Compound  Space group  System  Functional  Remark  top zone-centre optical mode [cm-1]  expt.
Hf3Zr2S6Se4  P3m1, no. 156  -  r2SCAN+D3(BJ)  without LO-TO splitting  345  -
ordered CdS0.5Te0.5  Pmn2_1, no. 31  1.5 GPa  r²SCAN  without LO-TO splitting  278  -
ZrTiHf2O8 (zirconium titanium hafnium oxide)  Immm, no. 71  -  r²SCAN  without LO-TO splitting  808  -
LiHg2BSe4  I-4, no. 82  biaxial ε_∥ = -1.5%, (001) plane  GGA-PBEsol  without LO-TO splitting  582  -
InAg4Sn  C2/m  on the lattice of AuAg4Sn  GGA-PBEsol  without LO-TO splitting  196  -
CaMnCr4Se8 (calcium manganese chromium selenide)  F-43m, no. 216  -  GGA-PBEsol  without LO-TO splitting  287  -
YBiO4 (yttrium bismuth oxide)  P2/c, no. 13  -  r²SCAN  without LO-TO splitting  635  -
SrMgOTe  P6_3mc, no. 186  -  HISS  without LO-TO splitting  671  -
CsRbLi2HfSe4  P2, no. 3  -  r²SCAN  without LO-TO splitting  395  -
ordered Sn0.2Ge0.8  R3m, no. 160  uniaxially strained by +0.8% along [0001]  PET-OMat-S (machine-learned potential)  without LO-TO splitting  262  -
Sc2CuAgSe4  Cm  at 6 GPa  r²SCAN  without LO-TO splitting  300  -
Ti-Mo compound Ti3Mo2  R-3m, no. 166  -  MACE-MPA-0 (machine-learned potential)  without LO-TO splitting  224  -
Ti4TaCu3  P4/mmm  -  GGA-PBEsol  without LO-TO splitting  237  -
V-In compound V2In3  C2/m, no. 12  -  SevenNet-l3i5 (machine-learned potential)  doubtful: it relaxed to a cell whose proportions differ from the given one's by over 8%; without LO-TO splitting  308  -
phenacite-type Ge3N4  -  biaxial ε_∥ = -3%, (10-10) plane  r²SCAN  without LO-TO splitting  963  unstrained Ge3N4 (Fd-3m): highest zone-centre phonon 854 cm⁻¹ (polycrystal, Raman)
KCoS2 (potassium cobalt sulfide)  R3m, no. 160  -  r²SCAN  without LO-TO splitting  348  -